{"formula": "ordered SnHg0.5Zn0.5S2", "sg": "R3m, no. 160", "xc": "MACE-MPA-0 (machine-learned potential)", "V/N [Å³ per atom]": 28}
{"formula": "CuGe2As3", "sg": "Cc, no. 9", "xc": "SOGGA", "V/N [Å³ per atom]": 22}
{"formula": "In2O3 (indium oxide)", "sg": "C2/m, no. 12", "case": "ε_biax = +3% in the (001) plane", "xc": "MACE-MPA-0 (machine-learned potential)", "V/N [Å³ per atom]": 13, "observed": "unstrained In2O3 (R-3c): volume = 12.61 Å³/atom (diffraction)"}
{"formula": "BaAg2GeSSe3", "sg": "Cm", "case": "-1.5% uniaxial strain along [100]", "xc": "HSE06", "V/N [Å³ per atom]": 26}
{"formula": "InMo3O9", "sg": "P6mm, no. 183", "case": "ε_[0001] = +3.6%, uniaxial", "xc": "r²SCAN", "V/N [Å³ per atom]": 15}
{"formula": "TaAu2", "sg": "P6/mmm", "xc": "HSE06", "V/N [Å³ per atom]": 17}
{"formula": "NpSi3", "sg": "P4/mmm", "xc": "HSE06", "V/N [Å³ per atom]": 17}
{"formula": "InIr4Sr2Ge3", "sg": "P-4m2, no. 115", "xc": "HSEsol", "V/N [Å³ per atom]": 19}
{"formula": "ordered Cs2KSb0.5P0.5", "sg": "P-6m2, no. 187", "case": "ε_[0001] = +1%, uniaxial", "xc": "PET-OMAD-S+D3(BJ) (machine-learned potential)", "V/N [Å³ per atom]": 41}
{"formula": "ordered Pb2ZnSe2.5Te0.5", "sg": "P-3m1, no. 164", "xc": "r²SCAN", "V/N [Å³ per atom]": 26}
{"formula": "UTlF6", "sg": "R-3, no. 148", "xc": "SevenNet-l3i5 (machine-learned potential)", "V/N [Å³ per atom]": 19}
{"formula": "montroydite (mercuric oxide)", "case": "ε_biax = -0.8% in the (010) plane", "xc": "PET-OMat-S+D3(BJ) (machine-learned potential)", "V/N [Å³ per atom]": 17, "observed": "unstrained HgO (Pnma): volume = 16.07 Å³/atom (diffraction)"}
{"formula": "GaAlBAs3", "sg": "Cm", "xc": "SevenNet-0 (machine-learned potential)", "V/N [Å³ per atom]": 20}
{"formula": "Fr2NaLiSe2", "sg": "P-4m2", "case": "-1.5% uniaxial strain along [100]", "xc": "r²SCAN", "V/N [Å³ per atom]": 33}
{"formula": "TaSi", "sg": "Cmmm, no. 65", "xc": "r²SCAN", "V/N [Å³ per atom]": 16}
{"formula": "Pd3MnLa2P4", "sg": "P-4m2, no. 115", "xc": "PBEsol", "remark": "not the ground state", "V/N [Å³ per atom]": 17}